Computed values

PBEsol gives KRbS (F-43m) (remark: without LO-TO splitting) a highest phonon wavenumber at q = 0 (without LO–TO splitting) of 154 cm-1.
r2SCAN gives wurtzite-derived Mg2N3Sb (ε_[001] = -2.4%, uniaxial) (remark: without LO-TO splitting) a highest phonon wavenumber at q = 0 (without LO–TO splitting) of 755 cm-1.
r2SCAN+D3(BJ) gives Bi2Te3 (R3m) (remark: without LO-TO splitting) a highest phonon wavenumber at q = 0 (without LO–TO splitting) of 147 cm-1. When Bi2Te3 (tetradymite, R-3m) is measured, the highest zone-centre phonon is 134 cm⁻¹ (Raman spectroscopy).
r2SCAN+D3(BJ)-ATM predicts that C2INO (P-1) (remark: without LO-TO splitting) has a highest phonon wavenumber at q = 0 (without LO–TO splitting) of 2276 cm-1.
HSE06 gives MoS3 (Imma) (under biaxial strain of +2% in the (001) plane) (remark: without LO-TO splitting) a highest phonon wavenumber at q = 0 (without LO–TO splitting) of 463 cm-1.
r2SCAN predicts that As2HgK2Na2 (R-3m) (remark: without LO-TO splitting) has a highest phonon wavenumber at q = 0 (without LO–TO splitting) of 237 cm-1.
SevenNet-l3i5 (machine-learned potential) predicts that Pd3Pt2 (I4/mmm) (+1.5% (110) biaxial strain, out-of-plane dimension fixed) (remark: without LO-TO splitting) has a highest phonon wavenumber at q = 0 (without LO–TO splitting) of 156 cm-1.
HISS predicts that GaH6Y (R-3m) (remark: without LO-TO splitting) has a highest phonon wavenumber at q = 0 (without LO–TO splitting) of 1740 cm-1.
MACE-MPA-0 (machine-learned potential) gives O6RuSrTe (P312) (at 5 GPa) (remark: without LO-TO splitting) a highest phonon wavenumber at q = 0 (without LO–TO splitting) of 619 cm-1.
PET-OMat-S (machine-learned potential) predicts that C4PtSi4Sn (P3m1) (+1.5% (11-20) biaxial strain, out-of-plane dimension fixed) (remark: without LO-TO splitting) has a highest phonon wavenumber at q = 0 (without LO–TO splitting) of 839 cm-1.
r2SCAN predicts that NbPt (Amm2) (ε_[001] = +0.5%, uniaxial) (remark: without LO-TO splitting) has a highest phonon wavenumber at q = 0 (without LO–TO splitting) of 210 cm-1.
HSEsol predicts that Co2N (Pnnm) (remark: without LO-TO splitting) has a highest phonon wavenumber at q = 0 (without LO–TO splitting) of 673 cm-1.